Computed values

Formula  Symmetry  Method  Remark  ΔH_f [eV per atom]  measured
Fe4N  R-3m  GGA-PBEsol  -  0.04  Fe4N (Pm-3m): formation enthalpy -11 kJ/mol (298 K)
SnGeCO  No. 156  PBE+D3(BJ)  -  -0.13  -
21R-SiC  No. 160  DFT-LDA  doubtful: it includes the strain energy of another functional's geometry  -0.25  SiC (phase not stated): formation enthalpy -66.2 kJ/mol (298 K)
Li2GeO3  Cmc21  SevenNet-l3i5 (machine-learned potential)  -  -1.98  -
VNb₂TaSi₄  No. 25  PET-MAD-S 1.6 (machine-learned potential)  doubtful: it relaxed to a cell whose proportions differ from the given one's by over 8%  -0.29  -
CdMnS₂  No. 160  PET-OMat-S (machine-learned potential)  not the ground state  -0.59  -
Sc₂GaAl₂Sb₅  No. 44  SevenNet-0 (machine-learned potential)  -  -0.28  -
CaH₁₂O₆Cl₂  No. 150  LAK  doubtful: it includes the strain energy of another functional's geometry  -1.34  formation enthalpy -2609 kJ/mol (298 K)
HfSiC₂  No. 187  DFT-LDA  -  0.44  -
CaMgAsBr  No. 25  r²SCAN  -  -1.25  -
Cd₆S₅Se  No. 164  PET-OMAD-S (machine-learned potential)  -  -0.53  -
AlIn5N6  Cm  SevenNet-l3i5 (machine-learned potential)  -  -0.16  -
Co₃Al  No. 164  DFT-LDA  doubtful: it includes the strain energy of another functional's geometry  -0.05  -
Mo₃Mn₃IrAu  No. 6  DFT-LDA  -  0.03  -
Sr2ZrSnO6  C2/m  GGA-PBE  -  -2.77  -
PdCuIn  P3m1  MACE-MPA-0 (machine-learned potential)  -  -0.22  -
Rb₂BrCl  No. 123  r2SCAN+rVV10  doubtful: it includes the strain energy of another functional's geometry  -2.19  -
AlB2-type CaSi2  P6/mmm  GGA-PBEsol  -  -0.37  CaSi2 (6-layer polytype, R-3m): formation enthalpy -113.4 kJ/mol, or -0.3918 eV/atom (powder, 298 K, Knudsen effusion mass spectrometry and microbalance)
Ti3AlC  Pm-3m  WC  -  -0.65  -
ThPb  No. 166  PET-MAD-S 1.6 (machine-learned potential)  -  -0.31  -
GeSb₂S₂Te₂  No. 160  rev-vdW-DF2  -  -0.21  -
HfGeSi2Te8  P3m1  r²SCAN  -  0.30  -
NdGaO₃  No. 221  GGA-PBE  -  -2.46  -
Cs2NaPb3I9  P-3m1  GGA-PBE  -  -1.03  -
Ga₄TeSeS₂  No. 42  r²SCAN  -  -0.43  -
BaZrS₃  No. 194  GGA-PBEsol  -  -1.83  -
MgZn₂S₃  No. 156  GGA-PBEsol  -  -1.00  -
ZrGeO₄  No. 65  SevenNet-l3i5 (machine-learned potential)  -  -2.38  -
Na₂Sr₆BiSbO₁₂  No. 148  GGA-PBE  -  -2.22  -
NaBiS2  R-3m  GGA-PBE  -  -0.76  -
HfNbSi4  Amm2  GGA-PBEsol  -  -0.57  -
BiScN₂  No. 12  r²SCAN  doubtful: it includes the strain energy of another functional's geometry  -0.59  -